First-principles data

Task: estimate the HSE06@PBE result for a sheet of WMoS4.
Answer: electron affinity 3.74 eV

Task: estimate the DFT (PBE) result for Cd2BiTaO6 (R-3).
Answer: elastic constant C33 181.7 GPa and elastic constant C44 60.50 GPa

Q: What does DFT (PBE) give for cubic BaTiO₃ (Pm3̄m)?
A: The shear modulus (Hill average) is 106.4 GPa, the Young's modulus (Hill average) is 262.2 GPa, the elastic constant C11 is 282.6 GPa, the elastic constant C12 is 103.4 GPa and the elastic constant C44 is 119.4 GPa.
As measured, BaTiO3 (Pm-3m) has a Young's modulus of 120 GPa (cubic, ceramic, above Tc), a C11 of 214 GPa (cubic), a C12 of 140 GPa (cubic) and a C44 of 108 GPa (cubic, single crystal, paraelectric phase). As measured, BaTiO3 (tetragonal, P4mm) has a shear modulus of 67 GPa (polycrystal, 293 K, isotropic average from single-crystal data).

Q: What does hybrid DFT (HSE06) give for rock-salt NaF (Fm3̄m) (at 9 GPa)?
A: The calculated band gap is 9.48 eV.
Measurements on NaF (rock-salt, Fm-3m) at ambient pressure find a band gap of 12.0 eV (approximate).

Task: estimate the RPBE result for a sheet of PbSnS2 (-0.75% biaxial strain in its plane) (remark: doubtful).
Answer: ionization potential 4.73 eV

Q: What does PET-OMat-S (machine-learned potential) give for MnFe (P4/mmm) (-1.5% biaxial strain in the (100) plane)?
A: The volume is 10.9 Å³ per atom.

Q: What does MACE-MPA-0 (machine-learned potential) give for zinc-blende AlSb (+0.5% uniaxial strain along [111])?
A: The energy relative to the unstrained cell is 0.187 meV/atom and the uniaxial stress, positive in tension is 0.404 GPa.

Task: estimate the DFT (PBEsol) result for fluorite-type CoSi2 (Fm-3m).
Answer: density of states within about 0.2 eV of the Fermi level 0.343 states/eV per atom and mean Fermi velocity 7.425 10⁵ m/s

Task: estimate the DFT (PBEsol) result for CoPdNi (P3m1) (+1.5% biaxial strain in the (11-20) plane).
Answer: lattice constant a 2.612 Å, lattice constant c 6.290 Å, density 10.14 g/cm³, mean distance to the nearest neighbour 2.472 Å, shortest distance from Co to its first shell of neighbours 2.427 Å and longest distance from Co to its first shell of neighbours 2.656 Å

Task: estimate the DFT (r2SCAN) result for tetragonal sodium lanthanum lead oxide (NaLaPb₂O₆) (P4/mmm).
Answer: calculated band gap 0.00 eV

Q: What does MACE-MPA-0 (machine-learned potential) give for monoclinic tantalum tungsten carbide (Ta₃WC₄) (C2/c)?
A: The highest zone-centre vibration of the computed cell is 642.7 cm⁻¹ and the energy relative to the C2/m order with 46% unlike pairs is 3.811 meV/atom.

Q: What does DFT (PBE) give for trigonal Hg₄SSeTe₂ (P3m1) (+0.8% uniaxial strain along [0001])?
A: The calculated band gap is 0.00 eV.

Task: estimate the DFT (PBE) result for trigonal RhCo₄Ni intermetallic (P3m1).
Answer: density of states within about 0.2 eV of the Fermi level 1.194 states/eV per atom, spin polarisation near the Fermi level -50.87 % and largest spin moment on one atom 1.726 μB

Q: What does PET-OMAD-S (machine-learned potential) give for rock-salt PbTe (Fm-3m)?
A: The shear modulus (Hill average) is 19.82 GPa, the Young's modulus (Hill average) is 50.95 GPa, the elastic constant C11 is 114.9 GPa, the elastic constant C12 is 1.93 GPa, the elastic constant C44 is 8.03 GPa and the Poisson's ratio (Hill average) is 0.285.
In the lab, it shows a shear modulus of 21.1 GPa (300 K, from measured sound speeds, ultrasonic pulse-echo), a Young's modulus of 56 GPa (cubic, polycrystal, 293 K), a C11 of 105.3 GPa (altaite, 298 K), a C12 of 7 GPa (single crystal, 300 K), a C44 of 13.22 GPa (single crystal, 300 K) and a Poisson's ratio of 0.27 (cubic, 293 K, polycrystal average from single-crystal data).

Task: estimate the DFT (PBE) result for tetragonal Al₃As₂Sb (I4̄m2) (-0.75% uniaxial strain along [001]).
Answer: hole mass (harmonic mean over directions) 0.200 m_e, energy relative to the unstrained cell 0.303 meV/atom and uniaxial stress, positive in tension -0.470 GPa

Q: What does DFT (r2SCAN) give for a nanosheet of AlPN₂ (+1.6% biaxial strain in its plane)?
A: The electron affinity is 4.33 eV.

Q: What does PET-MAD-S 1.6 (machine-learned potential) give for monoclinic ordered Si₂.₅Ge₀.₅N₄ (Pm)?
A: The volume is 10.7 Å³ per atom.

Q: What does PBE+D3(BJ) give for hexagonal aluminum indium nitride (AlIn₂N₃) (P6̄m2)?
A: The density is 4.566 g/cm³, the mean distance to the nearest neighbour is 1.995 Å, the lattice constant a is 3.449 Å, the lattice constant c is 21.09 Å and the mean distance from the In site to its 3 nearest neighbours is 1.997 Å.

Task: estimate the DFT (r2SCAN) result for cubic iridium silicide (IrSi₂) (Fm3̄m) (+2.4% uniaxial strain along [001]).
Answer: volume 15.3 Å³ per atom

Q: What does DFT (PBE) give for SnPbO2 (Pmn21) (remark: doubtful: it includes the strain energy of another functional's geometry)?
A: The formation energy is -1.07 eV per atom.

Task: estimate the DFT (PBEsol) result for L10 FePd (no spin).
Answer: density of states within about 0.4 eV of the Fermi level 2.188 states/eV per atom and energy relative to the ferromagnetic start 723.2 meV per Fe atom

Task: estimate the DFT (PBEsol) result for Pb2ZnSe3 (P3m1).
Answer: mean electron effective mass 0.43 electron masses

Task: estimate the DFT (PBEsol) result for monoclinic Ga₂AlPAs₂ (Cm) (+2% biaxial strain in the (001) plane, other dimensions held).
Answer: mean electron effective mass 0.07 electron masses

Task: estimate the PBE0@PBE result for rock-salt AgCl (Fm3̄m) (+1.5% uniaxial strain along [001]).
Answer: calculated band gap 3.06 eV
When unstrained AgCl (Fm-3m) is measured, the band gap is 3.27 eV (indirect).